formula & space group & case & theory & calculated band gap [eV] & experimental value \\
\hline
triclinic ScInGeAl & P-1 & - & HISS & 0.00 & - \\
cubic CoMn & Pm-3m & +3.6% biaxial strain in the (110) plane, other dimensions held & HSE06 hybrid DFT & 0.00 & - \\
monoclinic GaIn3P3As & Cm & +1.2% biaxial strain in the (001) plane & SOGGA & 0.21 & - \\
rhombohedral Ge8Si7C & R3m & - & HISS & 0.00 & - \\
hexagonal K2BrCl & P-6m2 & - & MS0 & 5.14 & - \\
rocksalt columbium carbide & Fm-3m & +1.8% shear strain between [110] and [001] & HSE06 hybrid DFT & 0.00 & unstrained NbC (Fm-3m): band gap 0 eV (a metal, no gap) \\
Ba2Zn4Al2SiGe & Amm2 & -2.25% uniaxial strain along [001] & DFT-LDA & 0.00 & - \\
trigonal CrTaC & P3m1 & - & DFT (PBEsol) & 0.00 & - \\
tetragonal PbTe2 & I4/mcm & - & sX-LDA & 0.00 & - \\
rhombohedral CuCo3Ta2 & R-3m & - & r²SCAN+rVV10 & 0.00 & - \\
Ag2B2Se3S & P1 & - & GW (G₀W₀@PBEsol) & 2.14 & - \\
full-Heusler TaFe2Al & Fm-3m & - & HSE12s & 1.89 & - \\
orthorhombic Al3BP3As & Pmm2 & - & DFT (PBEsol) & 0.52 & - \\
triclinic SrAs2SeS3 & P1 & - & r2SCAN meta-GGA & 1.60 & - \\
Sc3In3Ga2N8 & P2/m & +2.4% biaxial strain in the (010) plane, other dimensions held & DD-r²SCANH & 2.06 & - \\
trigonal Mo2NbTaC2 & P3m1 & - & HSE06 hybrid DFT & 0.00 & - \\
rhombohedral MoVW2C4 & R3m & - & DFT-LDA & 0.00 & - \\
trigonal RhSrKF6 & P312 & +1% biaxial strain in the (11-20) plane & HSE06 hybrid DFT & 4.51 & - \\
orthorhombic GaIn5P5As & Pmm2 & - & PBE0-1/3 & 2.39 & - \\
tetragonal CuKCl2 & I-42d & -1.5% biaxial strain in the (001) plane & DD-RSH-CAM & 5.38 & - \\
ZrTe2 & R-3m & +2.4% uniaxial strain along [11-20], other dimensions held & rVV10 & 0.00 & - \\
trigonal PbLaSbO6 & P312 & +2% biaxial strain in the (11-20) plane & SOGGA11 & 2.98 & - \\
monoclinic tin dibromide & C2/m & at 6 GPa & HSE06 hybrid DFT & 1.69 & SnBr2 (Pnma) at ambient pressure: band gap 3.4 eV (powder, 300 K, diffuse reflectance) \\
BaLaNi2Bi2 & P-3m1 & - & r2SCAN meta-GGA & 0.00 & - \\